| compound | symmetry | system | measured | method | remark | result |
|---|---|---|---|---|---|---|
| zinc-blende SnGe | - | - | - | DFT-LDA | doubtful | density of states within about 0.2 eV of the Fermi level 0.041 states/eV per atom |
| TiMoS4 | P-6m2 | under uniaxial strain of -0.5% in the [1-100] direction | - | optB88-vdW | doubtful | density of states within about 0.2 eV of the Fermi level 0.175 states/eV per atom |
| Cd2HgTe3 | P3m1 | [1-100], [11-20] shear strain component = +2.25% | - | Stillinger-Weber (force field) | - | energy relative to the unstrained cell 1.020 meV/atom; shear stress 0.421 GPa |
| Pt4GeSi3 | Pm | pressurized to 16 GPa | - | DFT (PBE) | - | lattice constant a 5.554 Å; lattice constant b 3.561 Å; lattice constant c 5.889 Å; density 13.36 g/cm³; mean distance to the nearest neighbour 2.419 Å; mean distance from the Pt site to its 10 nearest neighbours 2.645 Å |
| Li2GaAlO4 | Pc | +2% biaxial strain parallel to (001) | - | DFT (PBEsol) | - | energy relative to the unstrained cell 3.773 meV/atom; mean in-plane stress, positive in tension 3.164 GPa |
| Ti2S3Se | P3m1 | on the lattice of Hf2S3Se | - | DFT-LDA | doubtful: the gap is so narrow that the bands may be crossed or inverted | calculated smallest direct gap 0.053 eV |
| brookite (TiO2) | - | - | TiO2 (rutile, P42/mnm): highest zone-centre phonon = 24.78 THz (B2g mode, Raman scattering) | DFT (PBE) | without LO-TO splitting | highest zone-center phonon frequency 823 cm-1 |
| NdV16Ga12 | R3m | - | - | DFT (PBE) | - | formation energy -0.04 eV/atom |
| Mg3HgSe4 | Pm | - | - | PET-OMat-S+D3(BJ) (machine-learned potential) | without LO-TO splitting | highest zone-center phonon frequency 305 cm-1 |
| PbSn2SSe2 | P-3m1 | -2.4% biaxial strain in the (11-20) plane | - | DFT (PBEsol) | - | lattice constant a 4.127 Å; lattice constant c 10.01 Å; density 6.991 g/cm³; mean distance to the nearest neighbour 2.862 Å; shortest distance from Pb to its first shell of neighbours 2.965 Å; longest distance from Pb to its first shell of neighbours 3.025 Å |
| Heusler AuCuZn2 | - | under uniaxial strain of -2% in the [111] direction | - | r2SCAN+D3(BJ) | - | density of states within about 0.2 eV of the Fermi level 0.231 states/eV per atom; mean Fermi velocity 14.27 10⁵ m/s |
| Cd2Zn2Se3Te | Cm | -4.5% biaxial strain parallel to (001) | - | GLLB-SC | - | calculated band gap 0.65 eV |
| InCuO | P4322 | pressurized to 1.5 GPa | - | r2SCAN meta-GGA | - | lattice constant a 4.757 Å; lattice constant c 9.358 Å; density 6.097 g/cm³; mean distance to the nearest neighbour 1.988 Å; shortest distance from Cu to its first shell of neighbours 1.818 Å; longest distance from Cu to its first shell of neighbours 1.818 Å |
| CeMo2CSi2 | P4/mmm | - | - | MACE-MPA-0 (machine-learned potential) | - | volume 16.2 Å³/atom |
| CaCd2P2 | P-3m1 | - | band gap = 1.58 eV (powder, photoluminescence) | GW (G₀W₀@PBE) | - | calculated band gap 1.44 eV |
| IrPtAl2 | P4/mmm | - | - | DFT (PBE) | - | volume 14.3 Å³/atom |
| K2TaCl6 | Fm-3m | +3% uniaxial strain along [110], other dimensions held | - | r2SCAN meta-GGA | - | mean distance to the nearest neighbour 2.646 Å; shortest distance from K to its first shell of neighbours 3.491 Å; longest distance from K to its first shell of neighbours 3.595 Å |
| LiHgP | F-43m | - | - | PET-MAD-S 1.6+D3(BJ) (machine-learned potential) | - | lowest optical phonon at the zone centre (negative if imaginary) 153.3 cm⁻¹ |
| Sr2LaNi4O8 | Amm2 | - | - | r2SCAN meta-GGA | - | largest spin moment on one atom 1.540 μB |
| AuCu | Amm2 | - | - | DFT-LDA | - | density of states within about 0.2 eV of the Fermi level 0.245 states/eV per atom; mean Fermi velocity 11.82 10⁵ m/s |
| PtSe2 | - | freestanding sheet | - | DFT (PBEsol) | - | calculated smallest direct gap 1.557 eV |
| FeCoB2 | Pmn21 | -3% uniaxial strain along [010] | - | CHGNet 0.3.0 (machine-learned potential) | - | volume 7.8 Å³/atom |
| Fe4Co3Pt | Im-3m | - | - | r2SCAN+rVV10 | - | calculated band gap 0.00 eV |
| In2SeS | - | freestanding sheet, biaxial strain ε∥ = -1.2% | - | DFT-LDA | doubtful | electron affinity 4.56 eV |